Simulation summary

Crystal	Symmetry	Case	Functional	Remark	Result	lab value
Co2HfNiO6	#146	-	DFT-HSE06	-	largest local magnetic moment (spin contribution) 1.717 μ_B	-
Sr2CoN2O8	C2/m	at 4 GPa	DFT-PBEsol	-	largest local magnetic moment (spin contribution) 0.919 μ_B	-
Ti4CoSe8	C2/m	-	HISS	-	largest local magnetic moment (spin contribution) 1.959 μ_B	-
CaFeO6Sb2	#146	-	DFT-PBEsol	-	largest local magnetic moment (spin contribution) 3.637 μ_B	-
MnS3Se3Sn2	#8	(001) plane strained biaxially by +1.5%, remaining dimensions unchanged	DFT-HSE06	-	largest local magnetic moment (spin contribution) 3.757 μ_B	-
ilmenite-type nickel titanium trioxide	-	under uniaxial strain of +2% in the [0001] direction	DFT-HSE06	-	largest local magnetic moment (spin contribution) 1.724 μ_B; strain energy Es 2.938 meV atom⁻¹; longitudinal stress in uniaxial tension (+) or compression (−) 4.773 GPa	unstrained NiTiO3 (ilmenite, R-3): ordered moment = 2.25 μB (for Ni)
Sr2RuAlO6	Fm-3m	+2% biaxial strain in the (001) plane, other dimensions held	DFT-HSE06	not the ground state	largest local magnetic moment (spin contribution) 2.088 μ_B; strain energy Es 10.91 meV atom⁻¹; average in-plane stress (tensile positive) 7.684 GPa	-
AlBaO4Pr	#63	-	N12	-	largest local magnetic moment (spin contribution) 1.930 μ_B; relative energy E_rel (reference: I4mm ordering) 28.10 meV atom⁻¹	-
cupric molybdate (CuMoO4)	#15	-	HISS	-	largest local magnetic moment (spin contribution) 0.803 μ_B	-
ordered Cd2Mn3Te0.5S1.5Se3	#6	ferromagnetic order	DFT-HSE06	-	largest local magnetic moment (spin contribution) 4.543 μ_B	-
Cr3Pd	Pm-3n	on the lattice of V3Pd	DFT-r2SCAN	-	largest local magnetic moment (spin contribution) 1.241 μ_B; ν (Hill average) 0.257; polycrystalline longitudinal sound velocity 5.824 km s⁻¹; shear sound speed (polycrystalline) 3.329 km s⁻¹; θD^el 460.2 K	-
double perovskite CrO6SbSr2	#12	spin-parallel state	AM05+U	-	largest local magnetic moment (spin contribution) 2.894 μ_B	CrO6SbSr2 (P-1): ordered moment = 2.368 μB (for Cr, 2 K, neutron powder diffraction)
HMnOBr	Pmc21	on the lattice of HMnOCl	DFT-PBEsol	-	largest local magnetic moment (spin contribution) 4.361 μ_B	-
Cr3Te2Se2	C2/m	-	DFT-HSE06	-	largest local magnetic moment (spin contribution) 3.726 μ_B	-
FeNi2Se4	#12	magnetic ordering: UUD	DFT-HSE06	-	largest local magnetic moment (spin contribution) 2.856 μ_B	-
inverse Heusler AlCoMn2	-	+1.8% shear, axes [110] and [001]	PBEsol+SOC	doubtful	largest local magnetic moment (spin contribution) 2.421 μ_B; largest orbital moment magnitude on any atom 0.035 μ_B	-
CaFeOTe	P21/m	-2% biaxial strain in the (001) plane	DFT-HSE06	-	largest local magnetic moment (spin contribution) 3.524 μ_B	-
La6GdSe8	Fm-3m	-	DFT-r2SCAN	-	largest local magnetic moment (spin contribution) 7.088 μ_B; ν (Hill average) 0.268; polycrystalline longitudinal sound velocity 4.237 km s⁻¹; shear sound speed (polycrystalline) 2.384 km s⁻¹; θD^el 254.3 K	-
lead nickel tungstate (Pb2NiWO6)	#12	-	DFT-r2SCAN	-	largest local magnetic moment (spin contribution) 1.698 μ_B	-
α-manganous sulfate	-	ε_biax = -3.6% in the (001) plane	SCAN	-	largest local magnetic moment (spin contribution) 4.597 μ_B	unstrained MnSO4 (orthorhombic, Cmcm): ordered moment = 4.8 μB (for Mn, 4.2 K)
rhombohedral chromic chloride	-	-	rev-vdW-DF2	-	largest local magnetic moment (spin contribution) 2.842 μ_B	ordered moment = 2.86 μB (single crystal, for Cr, 5.5 K, single-crystal neutron diffraction)
Rb4OsO4	C2/m	-	DFT-HSE06	-	largest local magnetic moment (spin contribution) 1.384 μ_B	-
F6MnNa2	#162	(11-20)-layered antiferromagnetic order	PBEsol+SOC	-	largest local magnetic moment (spin contribution) 2.686 μ_B; largest orbital moment magnitude on any atom 0.024 μ_B	-
Mn3AsCl2Br	Pm	on the lattice of Cd3AsCl2Br	DFT-HSE06	-	largest local magnetic moment (spin contribution) 4.588 μ_B	-